Formula & Symmetry & Case & Functional & Remark & Result & measured \\
\hline
InGa & R$\bar{3}$m & - & rSCAN & doubtful & N(E) within ~0.2 eV of E$_{F}$ 0.340 states/eV per atom & - \\
O3-sodium cobalt oxide & - & at 5 GPa & GGA-PBE & - & electron band mass 1.12 m_e & - \\
Fe$_{4}$STe$_{3}$ & Pmm2 & +2% biaxial strain in the (100) plane, other dimensions held & GGA-PBEsol & doubtful & total magnetic moment per atom 0.55 μB per atom & - \\
GeSi$_{4}$C$_{5}$ & R3m & -1.5% biaxial strain in the (0001) plane & DFT-LDA & - & hole conductivity effective mass (directional harmonic mean) 0.592 m_e & - \\
tetragonal germanium dioxide & - & - & PET-OMAD-S (machine-learned potential) & - & volume per atom 9.4 Å^3/atom & volume 9.26 Å³/atom (diffraction) \\
hafnium ditelluride & P$\bar{3}$m1 & - & rev-vdW-DF2 & - & lowest optical-branch frequency at the BZ center (negative for an imaginary mode) 90.89 cm⁻¹ & - \\
W2SSe3 & P3m1 & - & DFT-LDA & - & volume per atom 18.8 Å^3/atom & - \\
K$_{2}$ZrWO$_{6}$ & P4/mmm & - & WC & - & N(E) within ~0.2 eV of E$_{F}$ 0.098 states/eV per atom & - \\
VNb$_{2}$CN$_{2}$ & P3m1 & - & PET-OMAD-S (machine-learned potential) & - & G$_{H}$ 109.3 GPa; Young's modulus (Voigt–Reuss–Hill average) 291.2 GPa; elastic stiffness coefficient c$_{11}$ 466.1 GPa; elastic stiffness coefficient c$_{12}$ 180.2 GPa; elastic stiffness coefficient c$_{13}$ 220.7 GPa; elastic stiffness coefficient c$_{33}$ 430.3 GPa & - \\
yttrium hexaboride & Pm$\bar{3}$m & - & CHGNet 0.3.0 (machine-learned potential) & - & volume per atom 9.9 Å^3/atom & - \\
lutetium nickel borocarbide & I4/mmm & - & r2SCAN meta-GGA & - & N(E) within ~0.2 eV of E$_{F}$ 0.474 states/eV per atom & - \\
CsGd$_{2}$CuS$_{4}$ & Cmcm & - & PBE+U & - & E$_{f}$ -1.87 eV/atom & - \\
zirconium titanate & Cmmm & +1.5% uniaxial strain along [001] & GGA-PBE & - & lowest optical-branch frequency at the BZ center (negative for an imaginary mode) -234.3 cm⁻¹ & - \\
BaHfO$_{2}$ & R3m & - & DFT-LDA & doubtful: it includes the strain energy of another functional's geometry & E$_{f}$ -2.52 eV/atom & - \\
silicon carbide & P6$_{3}$mc & - & GGA-PBEsol & - & volume per atom 10.4 Å^3/atom & SiC (51-layer polytype, R3m): volume 10.34 Å³/atom (diffraction) \\
BaSrTi2O6 & Pmm2 & +1.6% uniaxial strain along [001] & GGA-PBEsol & - & volume per atom 12.4 Å^3/atom & - \\
NbV$_{4}$MoC$_{6}$ & P$\bar{6}$m2 & - & PET-OMat-S (machine-learned potential) & - & elastic stiffness coefficient c$_{44}$ 109.0 GPa & - \\
ferrous sulfate & Pnma & - & PBE+U & - & E$_{f}$ -1.86 eV/atom & FeSO4 (phase not stated): formation enthalpy -217.2 kcal/mol \\
MgCdZnO$_{3}$ & P3m1 & +1.5% uniaxial strain along [1-100], other dimensions held & GLLB-SC & - & electron band mass 0.26 m_e & - \\
ZrHfO$_{4}$ & P$\bar{4}$m2 & - & GGA-PBEsol & doubtful & hole conductivity effective mass (directional harmonic mean) 1.610 m_e & - \\
MgGeN2 & R3m & at 10 GPa & GGA-PBE & - & volume per atom 11.5 Å^3/atom & - \\
cubic cesium lead bromide & - & +1.6% uniaxial strain along [111] & r2SCAN meta-GGA & - & volume per atom 42.1 Å^3/atom & unstrained CsPbBr3 (Pm-3m): volume 40.45 Å³/atom (diffraction) \\
orthorhombic nickel germanide & Pnma & +3% biaxial strain in the (001) plane & RPBE+SOC & - & N(E) within ~0.2 eV of E$_{F}$ 0.277 states/eV per atom & - \\
Hf$_{5}$NbC$_{6}$ & C2/m & +1.2% biaxial strain in the (001) plane & GGA-PBE & - & volume per atom 12.5 Å^3/atom & - \\